ordered WS0.5Se1.5 (C2/m), 2D sheet, 2L by HSE06@PBE -> calculated smallest valence-to-conduction band gap at the same k-point 1.959 eV
Cd6S3TeSe2 (10-10) surface (P31m), t_film = 19.5 Å by r2SCAN meta-GGA -> calculated smallest valence-to-conduction band gap at the same k-point 1.409 eV
chalcopyrite Ga2PAs (I-42d) by PBE+D3 -> calculated smallest valence-to-conduction band gap at the same k-point 1.243 eV; vs experimental value: GaP0.5As0.5 (alloy, F-43m): smallest direct gap 2.04 eV (polycrystal, 1e+17 carriers per cm³, 300 K, electroreflectance)
ordered Si0.5Ge0.5 (Imm2) by HSE06@PBE -> calculated smallest valence-to-conduction band gap at the same k-point 1.010 eV
3R-MoSSe (R3m), sheet, 3 layers by HSE03 -> calculated smallest valence-to-conduction band gap at the same k-point 0.988 eV
SnGe (F-43m), (110) surface, 4.4 Å film, hydrogen-capped by DFT (PBEsol) -> calculated smallest valence-to-conduction band gap at the same k-point 1.673 eV
CaZnBiF (1 0 0) surface (P4/nmm), t_film = 8.4 Å by r2SCAN meta-GGA -> calculated smallest valence-to-conduction band gap at the same k-point 0.357 eV
Na2Be2O3 (P21/c), (001) surface, 12.3 Å film by HSE06@PBE -> calculated smallest valence-to-conduction band gap at the same k-point 4.592 eV
YLuO3 (11-20) surface (P3m1), t_film = 5.5 Å by r2SCAN meta-GGA -> calculated smallest valence-to-conduction band gap at the same k-point 2.739 eV
ZrSSe (P3m1), 2D sheet, 1 monolayer by HSE06@PBE -> calculated smallest valence-to-conduction band gap at the same k-point 2.320 eV
ordered Sc0.5Al0.25In0.25N (Cm) by r2SCAN+D3(BJ)-ATM -> calculated smallest valence-to-conduction band gap at the same k-point 1.961 eV
WMoS2Se2 (Pm), sheet, 2 layers by DFT-LDA -> calculated smallest valence-to-conduction band gap at the same k-point 1.111 eV; vs experimental value: WMoS2Se2 (alloy, P63/mmc): optical gap 1.74 eV (nanostructure, UV-Vis absorbance)
HfZrO4 (I-4m2), (100) surface, 8.0 Å film by HSE06@PBE -> calculated smallest valence-to-conduction band gap at the same k-point 6.243 eV
wurtzite MgSe (11-20) surface, t_film = 6.3 Å by HSE06@PBE -> calculated smallest valence-to-conduction band gap at the same k-point 3.713 eV; vs experimental value: bulk MgSe (zincblende, F-43m): band gap 4.0 eV
Sn2Ge4Se3Te3 (Cm) by DFT (PBEsol) -> calculated smallest valence-to-conduction band gap at the same k-point 0.219 eV
CaCl2, (001) film, about 10 Å thick by DFT (PBEsol) -> calculated smallest valence-to-conduction band gap at the same k-point 5.116 eV
ordered MoSe1.5Te0.5 (Pmc2_1), 2D sheet, 1 monolayer by HSE06@PBE -> calculated smallest valence-to-conduction band gap at the same k-point 1.847 eV; vs experimental value: MoSe1.5Te0.5 (alloy, P63/mmc): optical gap 1.42 eV (1 layer, photoluminescence peak)
wurtzite ZnO (P63mc), (10-10) surface, 8.5 Å film by PBE0@PBE -> calculated smallest valence-to-conduction band gap at the same k-point 3.353 eV; vs experimental value: bulk ZnO (hexagonal, P63mc): band gap 3.3 eV
MgZnTe2 (Pmc21), (110) surface, 7.8 Å film by HSE06@PBE -> calculated smallest valence-to-conduction band gap at the same k-point 2.857 eV
InSe (R3m), 2D sheet, 2L by DFT (PBE) -> calculated smallest valence-to-conduction band gap at the same k-point 1.154 eV; vs experimental value: bulk InSe (rhombohedral, R3m): smallest direct gap 1.35 eV
TlGaSeTe (P4/mbm), (100) surface, 4.2 Å film by HSE06@PBE -> calculated smallest valence-to-conduction band gap at the same k-point 1.566 eV
beta-Ga2Se3 (0 1 0) surface, t_film = 17.5 Å by PBE0@PBE -> calculated smallest valence-to-conduction band gap at the same k-point 2.882 eV; vs experimental value: bulk Ga2Se3 (β, Cc): band gap 1.98 eV (300 K, electrical)
ordered Ga0.75Al0.25As (11-20) surface (R3m), t_film = 10.0 Å by HSE06+D3(BJ)-ATM -> calculated smallest valence-to-conduction band gap at the same k-point 1.768 eV; vs experimental value: Ga0.75Al0.25As (alloy, F-43m): band gap 1.81 eV (film, 300 K, direct, reflectivity)
ordered In0.2Ga0.6Al0.2As (Cm) by HSE06@PBE -> calculated smallest valence-to-conduction band gap at the same k-point 0.805 eV